## 1T-platinum(IV) selenide, sheared by +3.38% between the [1-100] and [11-20] axes
LAK results
density of states within about 0.2 eV of the Fermi level: 0.101 states/eV per atom

## BiCu3Te4 (space group P-43m)
r²SCAN+rVV10 results
density of states within about 0.2 eV of the Fermi level: 0.563 states/eV per atom

## C4Cr4Sc (space group I4/m), using the YCr4C4 cell parameters
vdW-DF2 results
density of states within about 0.2 eV of the Fermi level: 0.875 states/eV per atom

## Au5Sn (space group R32), -4.5% biaxial strain in the (11-20) plane
DFT-r2SCAN results
density of states within about 0.2 eV of the Fermi level: 0.287 states/eV per atom

## BiHfMg2O6 (space group R3), ε_biax = +1.2% in the (0001) plane
DFT-r2SCAN results
density of states within about 0.2 eV of the Fermi level: 0.486 states/eV per atom
energy relative to the unstrained cell: 3.076 meV/atom
mean in-plane stress, positive in tension: 3.642 GPa

## PdSi (space group F-43m)
DFT-PBEsol results
density of states within about 0.2 eV of the Fermi level: 0.431 states/eV per atom
mean Fermi velocity: 9.890 10⁵ m/s
energy relative to the Pnma structure: 603.9 meV/atom

## GeSeTe, free-standing 2D crystal, -1% in-plane biaxial strain
HSE12s results
density of states within about 0.2 eV of the Fermi level: 0.332 states/eV per atom
energy relative to the unstrained cell: 2.902 meV/atom
mean in-plane stress, positive in tension: -1.050 N/m

## MnGa4 (space group Im-3m)
DFT-PBEsol results
remark: not the ground state
density of states within about 0.2 eV of the Fermi level: 0.444 states/eV per atom
spin polarisation near the Fermi level: 44.71 %
largest spin moment on one atom: 0.583 μB
magnetocrystalline anisotropy (positive for an easy axis): 0.000 meV/atom
magnetocrystalline anisotropy per volume (positive for an easy axis): 0.000 MJ/m³
orbital moment of the most magnetic element: -0.007 μB
experimental value: ordered moment = 0.8 μB (cubic PtHg4 type, for Mn, 1.5 K, neutron powder diffraction)

## Mo2ReS8W, free-standing 2D crystal
GFN1-xTB (tight binding) results
density of states within about 0.2 eV of the Fermi level: 0.324 states/eV per atom

## Ag7Al (space group Fmmm), sheared by +4.5% between the [010] and [100] axes
AM05 results
density of states within about 0.2 eV of the Fermi level: 0.286 states/eV per atom

## CMo3Si (space group Cmcm), using the Ta3SiC cell parameters
r²SCAN-L results
density of states within about 0.2 eV of the Fermi level: 0.776 states/eV per atom

## N3Zr4 (space group Cmmm), ε_biax = +2.4% in the (001) plane
DFT-r2SCAN results
density of states within about 0.2 eV of the Fermi level: 0.431 states/eV per atom
energy relative to the unstrained cell: 19.76 meV/atom
mean in-plane stress, positive in tension: 9.322 GPa

## rock-salt lanthanum monophosphide (space group Fm-3m)
PBEsol+SOC results
density of states within about 0.2 eV of the Fermi level: 0.119 states/eV per atom

## CrN4NbTi2 (space group C2/m)
PBEsol+SOC results
density of states within about 0.2 eV of the Fermi level: 0.515 states/eV per atom
largest spin moment on one atom: 1.168 μB
largest orbital moment on one atom, in size: 0.006 μB

## InNiY2 (space group P21/m)
OFR2 results
density of states within about 0.2 eV of the Fermi level: 0.567 states/eV per atom

## Al5Co4Ta (space group P4/mmm), ε_biax = -0.5% in the (001) plane
AM05 results
density of states within about 0.2 eV of the Fermi level: 0.485 states/eV per atom

## AlGaN2Zr6 (space group Amm2)
DFT (LDA) results
density of states within about 0.2 eV of the Fermi level: 0.625 states/eV per atom

## CGe6Si3 (space group R3m)
DFT (LDA) results
density of states within about 0.2 eV of the Fermi level: 0.058 states/eV per atom

## Au2CoO2Se2Sr2 (space group I4/mmm)
DFT-PBEsol results
density of states within about 0.2 eV of the Fermi level: 0.450 states/eV per atom
spin polarisation near the Fermi level: -82.60 %
largest spin moment on one atom: 2.039 μB

## AlCo4GaTi2 (space group P4/mmm)
SCAN results
density of states within about 0.2 eV of the Fermi level: 0.286 states/eV per atom
spin polarisation near the Fermi level: 91.25 %
largest spin moment on one atom: 0.888 μB

## AsCuGeSe (space group R3m)
DFT-HSE06 results
density of states within about 0.2 eV of the Fermi level: 0.031 states/eV per atom

## RhS4Se2V2 (space group P3m1)
DFT (LDA) results
density of states within about 0.2 eV of the Fermi level: 0.707 states/eV per atom
spin polarisation near the Fermi level: -23.69 %
largest spin moment on one atom: 0.664 μB

## PdV5 (space group C2/m)
optPBE-vdW results
density of states within about 0.2 eV of the Fermi level: 0.963 states/eV per atom

## Nb5C4N (space group R-3m), at 5 GPa
AM05 results
density of states within about 0.2 eV of the Fermi level: 0.379 states/eV per atom

## MoPtSi3Ti (space group Amm2), uniaxial [001] strain of +2.4%, laterally clamped
DFT-PBEsol results
density of states within about 0.2 eV of the Fermi level: 0.610 states/eV per atom
energy relative to the unstrained cell: 4.332 meV/atom
uniaxial stress, positive in tension: 4.034 GPa

## IrMgSn2 (space group Cmcm)
DFT-PBEsol results
density of states within about 0.2 eV of the Fermi level: 0.286 states/eV per atom

## CoGeNi3Si3 (space group Pm)
r²SCAN+rVV10 results
density of states within about 0.2 eV of the Fermi level: 0.262 states/eV per atom

## C11b AlCr2, uniaxial [001] strain of +1.5%, laterally clamped
TM results
density of states within about 0.2 eV of the Fermi level: 0.832 states/eV per atom
mean Fermi velocity: 2.837 10⁵ m/s
energy relative to the unstrained cell: 2.561 meV/atom
uniaxial stress, positive in tension: 4.458 GPa

## Ni5Cu (space group P-6m2)
WC results
density of states within about 0.2 eV of the Fermi level: 1.683 states/eV per atom
spin polarisation near the Fermi level: -77.55 %
largest spin moment on one atom: 0.667 μB

## gray As (space group R-3m), at 2 GPa
LDA+SOC results
density of states within about 0.2 eV of the Fermi level: 0.070 states/eV per atom

## Li8Zn (space group I4/mmm)
AM05 results
remark: doubtful: the k-mesh, or the interpolation on it, may be too coarse
density of states within about 0.2 eV of the Fermi level: 0.415 states/eV per atom

## HfSe6SnTa (space group P3m1)
rev-vdW-DF2 results
density of states within about 0.2 eV of the Fermi level: 0.288 states/eV per atom